Simulation summary

According to HSEsol, Ba2O6TiZr in Amm2, no. 38 ((100) plane strained biaxially by -2%) has a theoretical band gap of 4.14 eV. In experiments on unstrained Ba2O6TiZr (alloy, Pm-3m), the band gap is 3.3 eV (diffuse reflectance).
According to PET-MAD-S 1.6 (machine-learned potential), GeN2SSr6 in P4/mmm, no. 123 has an isotropic shear modulus μ (Hill approximation) of 27.76 GPa, a modulus of elasticity (Hill average) of 70.10 GPa, an elastic stiffness c11 of 97.15 GPa, an elastic stiffness c12 of 28.71 GPa, an elastic stiffness c13 of 23.42 GPa and an elastic stiffness c33 of 98.11 GPa.
According to MACE-MPA-0 (machine-learned potential), AsPTa2 in Imm2, no. 44 has an isotropic shear modulus μ (Hill approximation) of 122.0 GPa and a modulus of elasticity (Hill average) of 304.5 GPa.
At the MACE-MPA-0 (machine-learned potential) level, AlBiO3 in R32, no. 155 shows an average volume per atom of 12.5 Å³/atom.
According to PBE, C2NbTa in P4/mmm, no. 123 has a bulk modulus B of 313 GPa.
At the r2SCAN+D3(BJ) level, GeS3SeSn in P3m1, no. 156 ((0001) plane strained biaxially by -3%) shows an average volume per atom of 21.2 Å³/atom.
At the LDA (VWN) level, Al2NiRu in P4/mmm, no. 123 shows a N(E) within ~0.2 eV of EF of 0.347 states/eV per atom and an avg. Fermi velocity vF of 5.395 10⁵ m/s.
According to r²SCAN, Na2PbSn in P63/mmc, no. 194 (remark: doubtful) has a N(E) within ~0.2 eV of EF of 0.362 states/eV per atom.
At the PET-OMat-S (machine-learned potential) level, SrPbSnTiO6 in I-4 (-0.75% biaxial strain in the (100) plane) shows an E_strain of 1.369 meV/atom and an average in-plane stress (tensile positive) of -2.243 GPa.
According to GFN1-xTB (tight binding), Ge2Sn in P-3m1, no. 164 has an average volume per atom of 27.1 Å³/atom.
According to non-SCC DFTB (tight binding), 4H-SiC in P63mc (-2.4% biaxial strain in the (0001) plane) (remark: without LO-TO splitting) has a highest Γ-point phonon frequency of 934 cm^-1. When unstrained SiC (3-layer polytype, F-43m) is measured, the highest zone-centre phonon is 795 cm⁻¹ (Raman).
According to r²SCAN, Al2W in Cmmm, no. 65 has a N(E) within ~0.2 eV of EF of 0.547 states/eV per atom.
At the PBE level, BiLiTe2 in R-3m, no. 166 shows a bulk modulus B of 30 GPa.
At the MACE-MPA-0 (machine-learned potential) level, AlCNi3 in Pm-3m (remark: without LO-TO splitting) shows a highest Γ-point phonon frequency of 534 cm^-1.
According to PBEsol, Al8BC5 in R-3m, no. 166 (under uniaxial strain of +1.6% in the [0001] direction, other dimensions fixed) has an E_strain of 2.750 meV/atom and a σ (uniaxial, tension positive) of 4.706 GPa.
At the GFN1-xTB (tight binding) level, Ga3InO6 in R-3, no. 148 (R-3 atomic arrangement with 50% mixed pairs) shows an average volume per atom of 11.0 Å³/atom.